Within PBE+D3, the (010) surface of In3Al2GaN6 [Cm] (14.9 Å film) (remark: doubtful: it includes the strain energy of another functional's geometry) is found to have a surface energy γ of 1.63 J m⁻².

A (100) slab of WGeSi (about 8 Å thick) was studied in PBEsol, where its lattice constant a equals 3.252 Å, its b equals 8.003 Å, its average nearest-neighbor distance ⟨d$_{NN}$⟩ equals 2.578 Å and its vertical height h between the lowest and highest atoms equals 6.691 Å.

A two-dimensional (2D) nanosheet of H$_{4}$CdZnO$_{4}$ [P2/m] (2 layers) was studied in rev-vdW-DF2, where its cleavage energy E$_{cl}$ equals 0.49 J m⁻².

Within GFN1-xTB (tight binding), PbSi$_{2}$Ge$_{2}$C$_{5}$ [R3m] is found to have a V/N of 12.8 Å^3/atom.

A neutral missing Te atom in Na4Ag4SeSTe2 [I4mm, No. 107] (24-atom supercell, referenced to the pure elements) was studied in r2SCAN, where its energy of formation equals 2.22 eV.

Within EAM (force field), Ti3CuAl2 [P2/m] is found to have a V/N of 16.4 Å^3/atom.

A (101) slab of CaCo$_{2}$As$_{2}$ (about 7 Å thick (on the ordered crystal's own axes), with Si for the outermost As) was studied in PBEsol, where its near-Fermi-level density of states (DOS, window half-width ≈ 0.2 eV) equals 0.758 states/eV per atom.

Within PBEsol, Sn$_{\mathrm{Mo}}$ in NbMoN$_{2}$ [P$\bar{6}$m2] (1 in 9) is found to have a near-Fermi-level density of states (DOS, window half-width ≈ 0.4 eV) of 0.392 states/eV per atom.

BaSrTi2O6 [Amm2] was studied in PBEsol, where its calculated band gap E$_{g}$ equals 1.82 eV. In experiments on BaSrTi2O6 (alloy, Pm-3m), the band gap is 3.46 eV (film, optical absorption edge).

Within PET-OMat-S (machine-learned potential), LiMnAsO4 [I-4] is found to have an incompressibility of 50 GPa.

Within LDA, the (110) TaNbWC$_{3}$ surface [I4mm] (6.6 Å film) is found to have an average nearest-neighbor distance ⟨d$_{NN}$⟩ of 2.104 Å, a vertical distance between the film's topmost and bottommost nuclei of 4.616 Å and a shortest interatomic distance of 1.998 Å.

Within MACE-MPA-0 (machine-learned potential), NbWSi4 [P21/m] is found to have a V/N of 14.0 Å^3/atom.